Simulation summary

We ran M06-SX on HgScAu2Si2 (P-6m2, hexagonal) (+4.5% isotropic strain within the (0001) plane) and found that its calculated E_gap is 0.0 eV.

We ran DD-r2SCANH on AlBN2 (R3m, rhombohedral) ([1-100]–[0001] shear strain: +0.75%) and found that its calculated E_gap is 4.9 eV.

When tantalum(IV) fluoride (TaF4) (Fmmm, orthorhombic) is calculated with DFT-HSE06, the calculated E_gap is 0.0 eV.

When Nb2AlMo (P4/mmm, tetragonal) is calculated with r2SCAN+SOC, the calculated E_gap is 0.0 eV.

We ran evGW0@PBEsol on AgScO2 (P63/mmc, hexagonal) and found that its calculated E_gap is 3.8 eV. Experimentally, AgScO2 (R-3m) has an optical gap of 3.8 eV (powder, diffuse reflectance).

We ran ωB97X on Sr6Bi3IBr2 (C2/m, monoclinic) and found that its calculated E_gap is 4.8 eV.

We ran DSH on TlPbTeCl (R3m, rhombohedral) and found that its calculated E_gap is 1.5 eV.

When ZnIn4N4S (R3m, rhombohedral) is calculated with DFT-HSE06, the calculated E_gap is 0.4 eV.

We ran HISS on Pd5AuAg2 (P2/m, monoclinic) and found that its calculated E_gap is 0.0 eV.

We ran RS-DDH on Be3MgSeTe3 (R3m) (-2.4% uniaxial strain along [0001], other dimensions held) and found that its calculated E_gap is 2.5 eV.

When Hf3S2Se3Te (P3m1, trigonal) (-1.6% isotropic strain within the (0001) plane) is calculated with DFT (LDA), the calculated E_gap is 0.0 eV.

When cubic tin(IV) oxide (Pa-3, cubic) (+0.5% [111] uniaxial strain) is calculated with DD-RSH-CAM, the calculated E_gap is 3.7 eV. Measurements on unstrained SnO2 (P42/mnm) find a band gap of 3.47 eV (298 K).